First-principles data

Q: What does TASK give for C2BiO3 [C2/m, #12] (remark: doubtful)?
A: The electron effective mass m* is 3.48 m0.

Q: What does r2SCAN+rVV10 give for Pb3Sn3Se4S2 [P1]?
A: The average nearest-neighbor distance around S (CN = 3) is 2.760 Å.

Q: What does PBEsol give for InPtRh2 [I4/mmm, #139]?
A: The single-crystal elastic constant C13 is 189.1 GPa, the single-crystal elastic constant C33 is 298.6 GPa, the single-crystal elastic constant C44 is 111.9 GPa, the ħω_p (directional average) is 3.807 eV, the ħω_p,ab is 3.968 eV and the orientation-averaged ρλ product is 9.621 10⁻¹⁶ Ω m².

Task: estimate the PBEsol result for Ba2SnPbO6 [C2/m] (-2% uniaxial strain along [100]).
Answer: computed E_g (direct) 0.673 eV

Task: estimate the HSE06 result for c-BAs (ε_[001] = -1.5%, uniaxial) (remark: without LO-TO splitting).
Answer: highest phonon wavenumber at q = 0 (without LO–TO splitting) 724 cm^-1
In experiments on unstrained BAs (zinc blende, F-43m), the highest zone-centre phonon is 697.7 cm⁻¹ (single crystal, Raman spectroscopy).

Q: What does HSE06 give for Mg2ScSb [P4/mmm, #123]?
A: The computed bandgap is 0.00 eV.

Task: estimate the r2SCAN+rVV10 result for alpha-KrF2 [I4/mmm, #139] (at a pressure of 8 GPa).
Answer: V/N 14.0 A^3/atom

Q: What does HSE06 give for Mg3ZnCd [Imm2] (at 2 GPa)?
A: The computed bandgap is 0.00 eV.

Task: estimate the TASK result for RhRbS2 [R-3m, #166] (constrained to the KRhS2 lattice).
Answer: computed bandgap 1.52 eV

Q: What does PET-MAD-S 1.6 (machine-learned potential) give for Ga2B2P3Sb [R3m]?
A: The V/N is 17.4 A^3/atom.

Task: estimate the rev-vdW-DF2 result for SnSi2CGe2 [Imm2, #44] (remark: doubtful: it includes the strain energy of another functional's geometry).
Answer: formation energy from the elements 0.37 eV/atom

Task: estimate the PBEsol result for RhNa2O2F [P-3m1, #164] (remark: without LO-TO splitting).
Answer: highest phonon wavenumber at q = 0 (without LO–TO splitting) 511 cm^-1

Q: What does OFR2 give for ScYO4 [Cm]?
A: The formation energy from the elements is -3.06 eV/atom.

Task: estimate the BEEF-vdW result for Zn4S2SeTe [P3m1].
Answer: bulk elastic modulus 53 GPa

Q: What does SG4 give for HfZr3B4 [Cm]?
A: The electronic density of states near the Fermi level (within about 0.2 eV) is 0.701 states/eV per atom.

Q: What does MS0 give for V2HfSrO8 [P-3m1, #164]?
A: The computed E_g (direct) is 3.637 eV.

Q: What does r²SCAN give for vacancy-ordered double perovskite TiRb2Cl6?
A: The ρ_calc is 2.860 g/cc, the mean nearest-neighbour (NN) spacing is 2.615 Å, the lattice constant a is 10.01 Å and the mean nearest-neighbour distance of Cl is 2.351 Å.
Experimentally, it has a density of 2.92 g/cm³ (298 K) and a = 9.94 Å (K2PtCl6 type (J1_1)).

Q: What does r²SCAN give for NbZrCB [P4/mmm, #123]?
A: The intrinsic resistivity at 300 K is 31.6 uOhm cm.

Task: estimate the HSE06 result for Zr2S3Se [Pm].
Answer: electron effective mass m* 0.61 m0

Q: What does r²SCAN give for L12 GaFe3 [Pm-3m, #221]?
A: The magnetic moment per atom is 1.81 μ_B/atom.

Q: What does MACE-MPA-0 (machine-learned potential) give for ordered Mg0.125Zn0.875O [P3m1, #156] ((0001) biaxial strain, ε = -3%)?
A: The energy difference ΔE with respect to the unstrained lattice is 15.55 meV per atom and the average in-plane normal stress (+ tensile, − compressive) is -6.871 GPa.

Task: estimate the HSE06 result for MgTaRu2 [P4/mmm].
Answer: computed bandgap 0.00 eV

Q: What does rev-vdW-DF2 give for zinc-blende GaSb [F-43m] (+3.6% shear strain between [001] and [110])?
A: The computed bandgap is 0.00 eV.
In experiments on unstrained GaSb (zinc-blende, F-43m), the band gap is 0.68 eV (direct).

Task: estimate the HISS result for FeLu2KSe6 [R-3, #148].
Answer: magnetic moment per atom 0.10 μ_B/atom